DFT results

Compound  Symmetry  System  Theory  Remark  Result  lab value
HfTi3O8  Pm  +1% biaxial strain in the (001) plane  GFN1-xTB (tight binding)  doubtful: it relaxed to a cell whose proportions differ from the given one's by over 8%  average volume per atom 15.9 Å³ per atom  -
SSeI4  Cmmm  -  rev-vdW-DF2  without LO-TO splitting  ω_max(Γ) 263 cm-1  -
Nb2WC3  P-3m1  -  CHGNet 0.3.0 (machine-learned potential)  -  average volume per atom 11.1 Å³ per atom  -
hexagonal zinc thioindate  P63mc  -  r²SCAN+rVV10  without LO-TO splitting  ω_max(Γ) 385 cm-1  -
V2BiTl3O8  P-3m1  -  PBE+U  -  maximum site-projected spin moment 0.000 Bohr magnetons  -
SnCdGe2N4  Cm  -  MACE-MPA-0+D3(BJ) (machine-learned potential)  -  average volume per atom 13.7 Å³ per atom  -
NbWSe4  P-6m2  -  optB88-vdW  doubtful: it includes the strain energy of another functional's geometry  formation energy from the elements -0.66 eV per atom  -
Ni7La2  R-3m  (0001)-plane biaxial strain: +1%  PBEsol  -  electronic density of states near the Fermi level (within about 0.4 eV) 0.930 states/eV per atom; E(ε) − E(0) 1.916 meV per atom; average in-plane stress (tensile positive) 2.278 GPa  -
Al8MoTi3  Amm2  +0.75% [100] uniaxial strain  LDA  -  electronic density of states near the Fermi level (within about 0.4 eV) 0.574 states/eV per atom  -
Sn3GeS2Se6  P-3m1  (0001)-plane biaxial strain: -1.6%  LDA  -  E(ε) − E(0) 4.854 meV per atom; average in-plane stress (tensile positive) -2.148 GPa  -
BiCoZr  F-43m  -  PBEsol  -  a-axis length 6.140 angstrom; density ρ 10.30 g/cm3; average nearest-neighbor distance ⟨dNN⟩ 2.659 angstrom; shortest Co nearest-neighbour distance 2.659 angstrom; maximum first-shell bond length around cobalt 2.659 angstrom  a = 6.174 Å (polycrystal, X-ray diffraction)
HfNCl (hafnium chloronitride)  R-3m  (0001)-plane biaxial strain: +1.6%  PBE+D3(BJ)  -  a-axis length 3.631 angstrom; lattice constant c 27.34 angstrom; density ρ 7.275 g/cm3; average nearest-neighbor distance ⟨dNN⟩ 2.343 angstrom; shortest Hf nearest-neighbour distance 2.138 angstrom; maximum first-shell bond length around hafnium 2.139 angstrom  unstrained HfNCl (R-3m): a = 3.577, c = 27.711 Å (single crystal, single-crystal X-ray diffraction)